copper iron oxide CuFe3O6 [R32]
functional: DFT (r2SCAN)
V/N: 9.9 Å^3/atom

As4TeSe5 [P1]
functional: DFT (r2SCAN)
V/N: 31.9 Å^3/atom

Rb3AcBr6 [P21/c]
functional: r²SCAN+rVV10
V/N: 40.8 Å^3/atom

rubidium potassium platinum carbide RbK3Pt2C4 [P2_1/m]
functional: r²SCAN+rVV10
V/N: 23.9 Å^3/atom

sodium manganese titanium iodide NaMnTiI7 [R3]
functional: DFT (PBE)
V/N: 56.0 Å^3/atom

scandium oxide Sc2O3 [C2/c]
functional: DFT (PBE)
V/N: 12.8 Å^3/atom
experiment: Sc2O3 (Ia-3): volume = 11.80 Å³/atom (diffraction)

SmRhBi [Pnma]
functional: DFT (r2SCAN)
V/N: 23.1 Å^3/atom

barium bismuth niobium oxide Ba2BiNbO6 [R-3]
functional: r²SCAN+rVV10
V/N: 15.6 Å^3/atom

NaCrSiO4 [P1]
functional: DFT (PBE)
V/N: 11.2 Å^3/atom

Li2MoO4 [I-42m]
functional: DFT (r2SCAN)
V/N: 13.3 Å^3/atom
experiment: Li2MoO4 (R-3): volume = 13.49 Å³/atom (150 K, diffraction)

KTl2ScF6 [Fm-3m]
functional: hybrid DFT (HSE06)
V/N: 18.9 Å^3/atom

TmPd4In3 intermetallic [P4/mmm]
functional: DFT (PBE)
V/N: 18.6 Å^3/atom